First-principles data

[PBEsol] rock-salt GaN [Fm-3m]: VRH Poisson's ratio = 0.229, longitudinal sound velocity vl (polycrystalline) = 7.686 km/s, transverse elastic wave velocity in the polycrystal = 4.559 km/s, Debye temperature from elastic constants = 711.9 K [experimental value: GaN (P63mc): Poisson's ratio 0.255 (isotropic average of measured elastic constants), transverse speed of sound 4.44 km/s (from the single-crystal elastic constants), Debye temperature 600 K (298 K); GaN (wurtzite, P63mc): longitudinal speed of sound 8 km/s]
[PBEsol] KHgCl3 [Pm-3m]: VRH Poisson's ratio = 0.373, longitudinal sound velocity vl (polycrystalline) = 3.433 km/s, transverse elastic wave velocity in the polycrystal = 1.544 km/s, Debye temperature from elastic constants = 169.4 K
[PBE+D3(BJ)] Cu2O [Pn-3m]: VRH Poisson's ratio = 0.479, longitudinal sound velocity vl (polycrystalline) = 4.503 km/s, transverse elastic wave velocity in the polycrystal = 0.900 km/s, Debye temperature from elastic constants = 129.9 K [experimental value: Poisson's ratio 0.454 (single crystal, ultrasonic), longitudinal speed of sound 4.5 km/s (single crystal), Debye temperature 188 K (cuprite, 298 K)]
[AM05] BaCsI3 [Pm-3m, no. 221]: VRH Poisson's ratio = 0.354, longitudinal sound velocity vl (polycrystalline) = 2.433 km/s, transverse elastic wave velocity in the polycrystal = 1.156 km/s, Debye temperature from elastic constants = 100.4 K
[PBE] cubic PbZrO3 [Pm-3m]: VRH Poisson's ratio = 0.282, longitudinal sound velocity vl (polycrystalline) = 5.813 km/s, transverse elastic wave velocity in the polycrystal = 3.200 km/s, Debye temperature from elastic constants = 432.2 K
[PBEsol] MgCr2O4 [Fd-3m] (remark: not the ground state): VRH Poisson's ratio = 0.327, longitudinal sound velocity vl (polycrystalline) = 7.996 km/s, transverse elastic wave velocity in the polycrystal = 4.053 km/s, Debye temperature from elastic constants = 621.4 K
[PBE+D3(BJ)] AlSb [F-43m]: VRH Poisson's ratio = 0.271, empirically predicted hardness HV = 4.453 GPa, longitudinal sound velocity vl (polycrystalline) = 4.698 km/s, transverse elastic wave velocity in the polycrystal = 2.632 km/s, Debye temperature from elastic constants = 283.9 K [experimental value: Poisson's ratio 0.26 (polycrystal, 298 K), Knoop hardness 4 GPa, longitudinal speed of sound 4.85 km/s (298 K), transverse speed of sound 2.84 km/s, Debye temperature 292 K]
[PBE] galena (lead monosulfide) [Fm-3m, no. 225], relaxed from the rocksalt structure: VRH Poisson's ratio = 0.262, longitudinal sound velocity vl (polycrystalline) = 3.619 km/s, transverse elastic wave velocity in the polycrystal = 2.055 km/s, Debye temperature from elastic constants = 227.0 K [experimental value: Poisson's ratio 0.28 (rock salt, ultrasonic sound velocity), longitudinal speed of sound 3.65 km/s (from the elastic moduli and density), transverse speed of sound 2.049 km/s (295 K, Voigt-Reuss-Hill average of measured elastic constants), Debye temperature 225 K (cubic NaCl, calorimetric, three-dimensional Debye fit, 50 K to room temperature)]
[PBEsol] cubic PbTiO3 [Pm-3m]: VRH Poisson's ratio = 0.279, longitudinal sound velocity vl (polycrystalline) = 6.225 km/s, transverse elastic wave velocity in the polycrystal = 3.445 km/s, Debye temperature from elastic constants = 498.5 K [experimental value: PbTiO3 (tetragonal perovskite, P4mm): Poisson's ratio 0.2; PbTiO3 (P4mm): Debye temperature 337 K (polycrystal, calorimetric, specific heat)]
[PBEsol] BaPbNb2O6 [Fm-3m]: VRH Poisson's ratio = 0.345, longitudinal sound velocity vl (polycrystalline) = 6.000 km/s, transverse elastic wave velocity in the polycrystal = 2.920 km/s, Debye temperature from elastic constants = 411.5 K
[PBE] Ba3SrO4 [Pm-3m]: VRH Poisson's ratio = 0.273, longitudinal sound velocity vl (polycrystalline) = 4.677 km/s, transverse elastic wave velocity in the polycrystal = 2.615 km/s, Debye temperature from elastic constants = 315.5 K
[PBE] SrSn3Te4 [Pm-3m]: VRH Poisson's ratio = 0.255, longitudinal sound velocity vl (polycrystalline) = 3.440 km/s, transverse elastic wave velocity in the polycrystal = 1.972 km/s, Debye temperature from elastic constants = 200.7 K
[r2SCAN] diamond-cubic germanium [Fd-3m, no. 227]: VRH Poisson's ratio = 0.199, empirically predicted hardness HV = 8.332 GPa, longitudinal sound velocity vl (polycrystalline) = 5.280 km/s, transverse elastic wave velocity in the polycrystal = 3.237 km/s, Debye temperature from elastic constants = 374.6 K [experimental value: Poisson's ratio 0.207 (isotropic average of measured elastic constants), Knoop hardness 780 kgf/mm² (diamond, 300 K), longitudinal speed of sound 5400 m/s (low frequency), transverse speed of sound 3.26 km/s, Debye temperature 374 K (diamond, 300 K)]
[AM05] C4MoTa3 [Pm-3m, no. 221]: VRH Poisson's ratio = 0.233, longitudinal sound velocity vl (polycrystalline) = 7.013 km/s, transverse elastic wave velocity in the polycrystal = 4.136 km/s, Debye temperature from elastic constants = 618.6 K
[PBEsol] zincblende cadmium monosulfide: VRH Poisson's ratio = 0.364, longitudinal sound velocity vl (polycrystalline) = 4.177 km/s, transverse elastic wave velocity in the polycrystal = 1.930 km/s, Debye temperature from elastic constants = 222.2 K [experimental value: CdS (P63mc): longitudinal speed of sound 4.5 km/s (300 K), Debye temperature 210 K (300 K); CdS (hexagonal, P63mc): Poisson's ratio 0.38 (293 K, polycrystal average from single-crystal data); CdS (wurtzite, P63mc): transverse speed of sound 1.84 km/s]
[PBE] vacancy-ordered double perovskite cesium titanium(IV) chloride: VRH Poisson's ratio = 0.287, longitudinal sound velocity vl (polycrystalline) = 2.204 km/s, transverse elastic wave velocity in the polycrystal = 1.206 km/s, Debye temperature from elastic constants = 124.7 K
[PBEsol] tritin tetranitride [I-43d, no. 220]: VRH Poisson's ratio = 0.279, empirically predicted hardness HV = 5.964 GPa [experimental value: Sn3N4 (Fd-3m): nanoindentation hardness 13 GPa (polycrystal, load 0.003 N, nanoindentation)]
[PBEsol] Sc3GaN [Pm-3m]: VRH Poisson's ratio = 0.190, longitudinal sound velocity vl (polycrystalline) = 7.423 km/s, transverse elastic wave velocity in the polycrystal = 4.590 km/s, Debye temperature from elastic constants = 593.9 K
[PBE] Ag3Sn [Pm-3m, no. 221]: VRH Poisson's ratio = 0.378, longitudinal sound velocity vl (polycrystalline) = 3.369 km/s, transverse elastic wave velocity in the polycrystal = 1.491 km/s, Debye temperature from elastic constants = 185.8 K
[PBE] Cs2NaYF6 [Fm-3m], on the lattice of Cs2NaBiF6: VRH Poisson's ratio = 0.267, longitudinal sound velocity vl (polycrystalline) = 3.206 km/s, transverse elastic wave velocity in the polycrystal = 1.809 km/s, Debye temperature from elastic constants = 219.3 K
[AM05] Al5LiS8 [F-43m, no. 216]: VRH Poisson's ratio = 0.283, longitudinal sound velocity vl (polycrystalline) = 7.036 km/s, transverse elastic wave velocity in the polycrystal = 3.871 km/s, Debye temperature from elastic constants = 490.1 K
[PBEsol] B2 RhAl [Pm-3m]: VRH Poisson's ratio = 0.297, longitudinal sound velocity vl (polycrystalline) = 6.500 km/s, transverse elastic wave velocity in the polycrystal = 3.495 km/s, Debye temperature from elastic constants = 492.5 K
[PBE] AgCs2F6Sc [Fm-3m, no. 225]: VRH Poisson's ratio = 0.347, longitudinal sound velocity vl (polycrystalline) = 3.656 km/s, transverse elastic wave velocity in the polycrystal = 1.768 km/s, Debye temperature from elastic constants = 222.1 K
[PBE] rocksalt lead monoselenide: VRH Poisson's ratio = 0.255, longitudinal sound velocity vl (polycrystalline) = 3.245 km/s, transverse elastic wave velocity in the polycrystal = 1.860 km/s, Debye temperature from elastic constants = 198.1 K [experimental value: Poisson's ratio 0.291 (isotropic average of measured elastic constants), longitudinal speed of sound 3220 m/s (NaCl type), transverse speed of sound 1750 m/s, or 1.75 km/s (300 K, ultrasonic pulse-echo), Debye temperature 141 K (rock-salt)]